DFT results

HSE12s run on strontium lead telluride (Sr3PbTe4) (Pmmm, #47), neutral H_{i}, 32-atom supercell finished: calculated widest gap near the Fermi level = 1.148 eV, calculated gap between filled and empty levels = 1.148 eV, net spin moment of the cell = 1 μB, largest spin moment on one atom = 0.331 μB
r²SCANh run on 6H hexagonal perovskite Ba3SrTa2O9, N_{O} (5-fold site), substitution level 1/18 (remark: doubtful) finished: calculated widest gap near the Fermi level = 2.069 eV
HSE06 hybrid DFT run on MgZnGe3O8 (Cm) finished: calculated widest gap near the Fermi level = 4.805 eV, calculated gap between filled and empty levels = 4.805 eV
HSE06 hybrid DFT run on orthorhombic magnesium germanium nitride, Si_{N} (site 2 of 2), substitution level 1/16 finished: calculated widest gap near the Fermi level = 1.506 eV, calculated gap between filled and empty levels = 1.506 eV, net spin moment of the cell = 1 μB, largest spin moment on one atom = 0.282 μB [measured: MgGeN2 (Pna21): band gap = 4.28 eV (film, optical transmittance)]